Calculated properties

Crystal & Symmetry & System & expt. & Functional & Computed direct gap E_g,dir [eV] \\
\hline
SiO2 & P6_422, hexagonal & - & SiO2 (P42/mnm): optical gap 8.75 eV (single crystal, 290 K, optical absorption threshold) & HSE03 & 7.423 \\
GeSi5N8 & Pm, monoclinic & -2% biaxial strain parallel to (001) & - & HSE06@PBE & 5.931 \\